According to optB88-vdW, Ag2MoO4 in Fd-3m has a ΔH_f of -1.34 eV/atom. Measurements on Ag2MoO4 (Fd-3m) find a formation enthalpy of -840.9 kJ/mol.
According to optB88-vdW, tetragonal potassium hydrogen fluoride has a ΔH_f of -2.41 eV/atom. Experimentally, KHF2 (I4/mcm) has a formation enthalpy of -920.1 kJ/mol (tetragonal, 298 K).